DFT results

* InSn (P-3m1, trigonal), periodic 2/2 multilayer: DFT-PBEsol average volume per atom 26.0 Å^3/atom
* ordered CeCoSi0.5Ge0.5H (P4mm, tetragonal), periodic 1/1 multilayer: SCAN calculated bandgap 0.00 eV
* SrInBi2 (P4/mmm, tetragonal): HISS+SOC calculated bandgap 0.00 eV
* ordered Zr2Te0.25Se0.5S0.25 (Cm, monoclinic), periodic 1/1 multilayer: DFT-r2SCAN theoretical density 6.523 g/cc, mean NN distance 2.772 angstrom, a 25.55 angstrom, b-axis length 3.520 angstrom, lattice parameter c 6.102 angstrom, lattice parameter β (conventional cell) 103.7 deg
* CuPtAl3 (P2/c, monoclinic), periodic 2/2 multilayer: DFT-r2SCAN theoretical density 7.333 g/cc, mean NN distance 2.474 angstrom, a 5.036 angstrom, b-axis length 8.390 angstrom, lattice parameter c 7.280 angstrom, lattice parameter β (conventional cell) 90.22 deg
* Zr6Ga2CN (C2/m), 1 + 1 superlattice: SevenNet-0 (machine-learned potential) average volume per atom 17.6 Å^3/atom
* Ti2Co4CuRh (P4/mmm), 2 + 2 superlattice: MACE-MPA-0 (machine-learned potential) formation energy from the elements -0.30 eV atom⁻¹
* LaYAs2Te2 (Pmc21, orthorhombic), periodic 1/1 multilayer: DFT-PBEsol calculated bandgap 0.00 eV
* Fe2Co2Ni3Pd3 (Pc, monoclinic), periodic 2/2 multilayer: DFT-PBEsol theoretical density 10.05 g/cc, mean NN distance 2.473 angstrom, a 10.58 angstrom, b-axis length 5.145 angstrom, lattice parameter c 4.442 angstrom, lattice parameter β (conventional cell) 97.68 deg
* CrMoP2 (P-6m2, hexagonal), periodic 2/2 multilayer: MACE-MPA-0 (machine-learned potential) bulk modulus B0 198 GPa
* Sr2FeRuO6 (Fm-3m, cubic): OFR2 calculated bandgap 0.00 eV
* cubic perovskite calcium zirconium trioxide: MACE-MPA-0 (machine-learned potential) average volume per atom 14.4 Å^3/atom; vs measured: volume 12.99 Å³/atom (diffraction)
* Pd3Pt3Cu4 (P2/m, monoclinic), periodic 1/1 multilayer: DFT-HSE06 formation energy from the elements -0.09 eV atom⁻¹
* MgIrRuCoC (Pmmm, orthorhombic), periodic 3/3 multilayer: DFT-HSE06 DOS near EF (about ±0.4 eV) 0.335 states/eV per atom
* anatase titanium(IV) oxide: DFT-PBEsol bulk modulus B0 190 GPa; vs measured: bulk modulus 183 GPa (anatase)
* Co2Ni2In2BiSb (Pm, monoclinic), periodic 2/2 multilayer: PET-OMat-S (machine-learned potential) average volume per atom 17.8 Å^3/atom
* Sr2Mg4CuAu (Amm2), 1 + 1 superlattice: DFT-PBEsol formation energy from the elements -0.29 eV atom⁻¹
* LaWN2 (P4/mmm, tetragonal): DFT-PBEsol bulk modulus B0 204 GPa
* TaW2 (Fd-3m, cubic): DFT-PBEsol calculated bandgap 0.00 eV
* Zr2CuP2 (P63/mmc, hexagonal): SCAN+rVV10 DOS near EF (about ±0.4 eV) 0.437 states/eV per atom
* Ti2As (I4/mmm, tetragonal): DFT-PBEsol DOS near EF (about ±0.4 eV) 0.732 states/eV per atom
* Cr3Co (Pm-3n, cubic): MACE-MPA-0 (machine-learned potential) bulk modulus B0 153 GPa
* Ti8VMo (P4/n, tetragonal), periodic 2/2 multilayer: DFT-r2SCAN formation energy from the elements 0.03 eV atom⁻¹
* Rh2AlIn (Fm-3m), 1 + 1 superlattice: DFT-HSE06 calculated bandgap 0.00 eV
* Mg2Cd2CoCu3 (P4mm), 1 + 1 superlattice: HSEsol magnetic moment per atom 0.21 Bohr magnetons per atom
* TiCu5 (Cmmm): MACE-MPA-0 (machine-learned potential) average volume per atom 12.9 Å^3/atom
* ordered BiSeI0.5Cl0.5 (P3m1, trigonal), periodic 1/1 multilayer: DFT (LDA) directionally averaged hole effective mass (harmonic mean) 0.771 mₑ, arithmetic mean of the Voigt and Reuss shear moduli 16.15 GPa, Hill-averaged Young's modulus 41.73 GPa, largest normal-mode wavenumber at the simulation cell's Brillouin-zone center 204.8 cm^-1, Poisson's ratio (Hill) 0.292
* InAsSSe2 (P3m1, trigonal): r2SCAN+rVV10 a 3.823 angstrom, lattice parameter c 9.225 angstrom, theoretical density 5.399 g/cc, mean NN distance 2.650 angstrom, mean bond length at the S site for 6-fold coordination 2.773 angstrom
* TaMoS3Se (Pmc21): rev-vdW-DF2 formation energy from the elements -1.02 eV atom⁻¹
* AgAl2S3Br (Cm, monoclinic): PET-OMAD-S (machine-learned potential) formation energy from the elements -0.90 eV atom⁻¹
* AgCu2I2Br2 (P-42m, tetragonal), periodic 2/2 multilayer: DFT-PBEsol DOS near EF (about ±0.4 eV) 0.774 states/eV per atom
* Co2V2Se3S3 (P-1), 2 + 2 superlattice: DFT-HSE06 (remark: doubtful: it includes the strain energy of another functional's geometry) formation energy from the elements -0.70 eV atom⁻¹